Simulation summary

At the GGA-PBEsol level, Nb3Ti2Si3 (P63/mcm) (cell parameters taken from Zr3Ti2Si3) shows a density of states within about 0.4 eV of the Fermi level of 0.952 states/eV per atom.

According to SevenNet-l3i5 (machine-learned potential), ZrSiC2 (P63mc) has a volume of 13.9 Å³ per atom.

According to PET-OMat-S (machine-learned potential), Co3NiGeSi3 (R3) (ε_biax = +1% in the (0001) plane) has a volume of 11.5 Å³ per atom.

According to GGA-PBEsol, InAl2N2As (Imm2) has a formation energy of -0.70 eV per atom.

At the GGA-PBE level, ordered CoNiSi0.5Ge0.5 (P3m1) shows a density of states within about 0.2 eV of the Fermi level of 0.763 states/eV per atom, a spin polarisation near the Fermi level of -16.30 % and a largest spin moment on one atom of 0.250 μB.

According to GGA-PBE, InGaAlSb3 (Cm) has a volume of 32.1 Å³ per atom.

At the PBE+D3(BJ) level, WNb3Se7Te (P3m1) shows a formation energy of -0.70 eV per atom.

According to r2SCAN+rVV10, ordered In0.25Ga0.25Al0.5As0.25Sb0.75 (Pm) (uniaxial [010] strain of +2%, laterally clamped) has a theoretical band gap of 0.39 eV.

According to GGA-PBEsol, CoRuNi2Ge4 (Pm) (-1.2% uniaxial strain parallel to [010]) has a lattice constant a of 5.582 Å, a lattice constant b of 3.136 Å, a lattice constant c of 6.100 Å, a density of 8.834 g/cm³, a mean distance to the nearest neighbour of 2.357 Å and a shortest distance from Co to its first shell of neighbours of 2.357 Å.

According to LDA, 3R graphite (C) (ε_biax = -2% in the (0001) plane) has a lowest optical phonon at the zone centre (negative if imaginary) of 870.8 cm⁻¹.

At the PET-OMat-S (machine-learned potential) level, hexagonal diamond Si (P63/mmc) (+0.5% uniaxial strain along [1-100]) shows a lowest optical phonon at the zone centre (negative if imaginary) of 118.7 cm⁻¹.

According to LDA, MnCoPtNi (Pmmm) (+3% (001) biaxial strain, out-of-plane dimension fixed) has a theoretical band gap of 0.00 eV.

According to GGA-PBE, ordered In0.5Ga0.5Te (I222) (-1% uniaxial strain parallel to [100]) has a longest distance from Ga to its first shell of neighbours of 3.631 Å and a mean transverse strain of 0.270 %.

According to rVV10, Sn4Ge4Te9S3 (P1) (-4.5% uniaxial strain along [100]) has an energy relative to the unstrained cell of 8.247 meV/atom and a uniaxial stress, positive in tension of -1.794 GPa.

At the GGA-PBE level, Sr2ZrTiO6 (P4mm) shows a density of 5.056 g/cm³, a mean distance to the nearest neighbour of 2.118 Å, a lattice constant a of 4.044 Å, a lattice constant c of 8.240 Å and a shortest distance from Ti to another atom of 1.827 Å.

At the GGA-PBEsol level, Al3AsSb2 (I-4m2) shows a lowest optical phonon at the zone centre (negative if imaginary) of 58.75 cm⁻¹.

According to PBEsol+U, CsCu3O2 (P-3m1) has a lowest optical phonon at the zone centre (negative if imaginary) of 42.92 cm⁻¹.

At the WC level, a nanosheet of ordered Hf0.5Zr0.5S2 (biaxially strained in plane by +6%) shows a theoretical smallest direct gap of 1.615 eV.

According to GGA-PBE, Zn2HfGeO6 (R3) has an electron effective mass of 0.30 electron masses.

According to LDA, stishovite (SiO2) (P42/mnm) has a theoretical smallest direct gap of 5.382 eV. As measured, SiO2 (P42/mnm) has an optical gap of 8.75 eV (single crystal, 290 K, optical absorption threshold).

According to GGA-PBEsol, FeCoPdMn (Pmmm) has a density of 9.053 g/cm³, a mean distance to the nearest neighbour of 2.534 Å, a lattice constant a of 3.082 Å, a lattice constant b of 4.023 Å, a lattice constant c of 4.085 Å and a mean distance from the Mn site to its 12 nearest neighbours of 2.653 Å.

According to PBE+U, MnSiN2 (Pna21) (+4.5% shear strain between [100] and [001]) has a magnetic moment of 0.00 μB per atom.

According to GGA-PBE, ordered ZnSe0.5Te0.5 (P3m1) (remark: without LO-TO splitting) has a highest zone-center phonon of 199 cm⁻¹.

At the PET-OMAD-S (machine-learned potential) level, Sr2InVO6 (P4/mmm) shows an elastic constant C44 of 47.24 GPa, a Poisson's ratio (Hill average) of 0.297, a longitudinal speed of sound in a polycrystal of 6.511 km/s, a transverse speed of sound in a polycrystal of 3.497 km/s and an elastic Debye temperature of 497.7 K.